Calculated properties

With r²SCAN+U, we obtain for γ-Ti$_{3}$O$_{5}$ (remark: the magnetic order is undecided) a largest atomic magnetic moment of 0.61 μB, a J$_{s}$ of 0.27 T and a FM stabilisation energy against the most favourable competing order of 1 meV per magnetic atom.
With r²SCAN+rVV10, we obtain for AuRuF$_{7}$ [P2$_{1}$/c] a crystal density of 5.54 g cm⁻³ and a signed distance to the hull of all other phases (positive above) of 9 meV atom⁻¹.
Calculations on SrSb$_{2}$Te$_{4}$ [R-3m] with r2SCAN yield a net magnetization of 0.00 μ_B/atom.
With HSE06+D3, we obtain for Bi$_{2}$CuInO$_{6}$ [P-1] a calculated direct band gap of 2.98 eV and a crystal density of 9.04 g cm⁻³.
Calculations on Ta6Co6Si [P63/mmc] with r²SCAN+DMFT at 600 K with a fixed double counting yield a magnetic-ion contribution to the states at the poorer edge of the DMFT gap (0 if there is no gap or a wide band sets it) of 0.00 %.
With PBEsol, we obtain for Cu$_{2}$AuSn [Pmmn] a bulk modulus K of 124 GPa.
With r²SCAN+rVV10, we obtain for Pt$_{2}$GaSe$_{5}$F [P-1] a heat of formation of -0.82 eV per atom.
With r²SCANh, we obtain for LaTiO$_{2}$N [Pna2$_{1}$] a V/N of 12.3 Å^3/atom.
With r2SCAN, we obtain for Cu$_{3}$HfO$_{5}$ [P2$_{1}$] a crystal density of 7.56 g cm⁻³, a signed distance to the hull of all other phases (positive above) of 54 meV atom⁻¹ and a cohesive energy of 5.31 eV per atom.
Calculations on TeO2 [Pbcn] with a learned potential, harmonic, on a structure that the potential relaxed and DFT didn't yield a wavenumber of the lowest-lying q = 0 optical phonon computed with an ML potential (negative for an unstable mode) of 20 cm^-1, an ω$_{max}$(Γ) (MLIP, no LO-TO splitting) of 719 cm^-1, a minimum phonon frequency over cell-doubling q-points with a machine-learned interatomic potential (negative values denote imaginary frequencies) of 20 cm^-1, an imaginary soft-mode frequency from an ML potential (most negative value, 0 if none) of 0 cm^-1, a maximum phonon frequency (machine-learning potential) of 752 cm^-1 and an average phonon frequency from a machine-learning interatomic potential of 356 cm^-1. Measurements on TeO2 (alpha-TeO2 tetragonal, P41212) find a highest zone-centre phonon of 784 cm⁻¹ (single crystal, polarized Raman).
With r2SCAN, we obtain for Tl$_{6}$Ba$_{6}$Hf$_{4}$IrTa$_{7}$O$_{36}$ [R-3m] a crystal density of 9.44 g cm⁻³ and a cohesive energy of 6.46 eV per atom.
Calculations on Ti3Ru2Ir3Si2O20 [Cmmm] with r²SCAN+U (remark: the magnetic order is undecided) yield a net magnetization of 0.04 μ_B/atom.